Calculated properties

EAM (force field) gives Co2AlPb2 (P-3m1) (+2% biaxial strain in the (0001) plane) a volume per atom of 21.7 A^3/atom. DFT-r2SCAN gives AuCuSbBi (No. 156) a volume per atom of 22.4 A^3/atom. PET-OMat-S (machine-learned potential) predicts that AlTaO4 (aluminum orthotantalate) (No. 36) (at 6 GPa) has a volume per atom of 11.7 A^3/atom. Measurements on AlTaO4 (C2/m) at ambient pressure find a volume of 11.73 Å³/atom (diffraction). DFT-PBEsol gives Hf5N5O2 (No. 12) (-1% uniaxial strain along [010]) a volume per atom of 11.3 A^3/atom. Stillinger-Weber (force field) predicts that ordered Cd0.5Hg0.5Te (No. 156) has a volume per atom of 33.8 A^3/atom. PBE+D3(BJ) predicts that MgSn5O6 (Pm) has a volume per atom of 18.0 A^3/atom. PET-OMat-S (machine-learned potential) predicts that AgCuO (No. 63) (-3% biaxial strain in the (100) plane) has a volume per atom of 13.8 A^3/atom. DFT-r2SCAN predicts that Pb3CdSn2Te6 (No. 65) has a volume per atom of 33.0 A^3/atom. DFT-PBEsol predicts that PtFeNi6 (No. 225) (-0.75% biaxial strain in the (001) plane) has a volume per atom of 11.1 A^3/atom. DFT-PBEsol gives alpha-germanium(II) telluride a volume per atom of 26.2 A^3/atom. Measurements on GeTe (Fm-3m) find a volume of 27.27 Å³/atom (diffraction). DFT-PBEsol gives TaPt2Te6 (C2/m) a volume per atom of 25.8 A^3/atom. PET-OMAD-S (machine-learned potential) gives Ti4Ta3VC8 (No. 12) (+2.4% uniaxial strain along [001]) a volume per atom of 10.3 A^3/atom. GFN1-xTB (tight binding) predicts that white tin (elemental tin) (-1% biaxial strain in the (001) plane) has a volume per atom of 21.8 A^3/atom. Experiment gives unstrained Sn (I41/amd) a volume of 27.06 Å³/atom (298 K, diffraction). PET-OMAD-S+D3(BJ) (machine-learned potential) predicts that ordered Mg0.5Zn0.5WO4 (No. 3) (+2.4% uniaxial strain along [001]) has a volume per atom of 10.9 A^3/atom. PET-OMat-S (machine-learned potential) predicts that ordered In0.2Ga0.8As (No. 160) has a volume per atom of 25.0 A^3/atom. PET-MAD-S 1.6 (machine-learned potential) predicts that CsAlSeTe (No. 69) has a volume per atom of 34.6 A^3/atom. PET-OMat-S (machine-learned potential) gives Ta2NbMoP4 (No. 156) a volume per atom of 15.6 A^3/atom. DFT (LDA) gives Ta4NiAl11 (No. 21) (+2% biaxial strain in the (001) plane) a volume per atom of 15.6 A^3/atom. GFN1-xTB (tight binding) gives B2 silver monochloride a volume per atom of 19.0 A^3/atom. Experimentally, AgCl (Fm-3m) has a volume of 21.33 Å³/atom (diffraction). DFT-PBEsol predicts that ordered Hg0.5Zn0.5S (No. 8) (+1.5% uniaxial strain along [010]) has a volume per atom of 22.3 A^3/atom. DFT-r2SCAN gives Ga6NP2As3 (No. 156) a volume per atom of 20.0 A^3/atom. PBE+D3 gives Bi2Te3 (dibismuth tritelluride) (No. 166) a volume per atom of 35.1 A^3/atom. Measurements on Bi2Te3 (R-3m) find a volume of 33.95 Å³/atom (diffraction). MACE-MPA-0+D3(BJ) (machine-learned potential) predicts that RbInZr2O6 (No. 121) (at 2 GPa) has a volume per atom of 13.6 A^3/atom. DFT-PBEsol predicts that Nb3Co3Ge2Si (No. 189) has a volume per atom of 13.6 A^3/atom.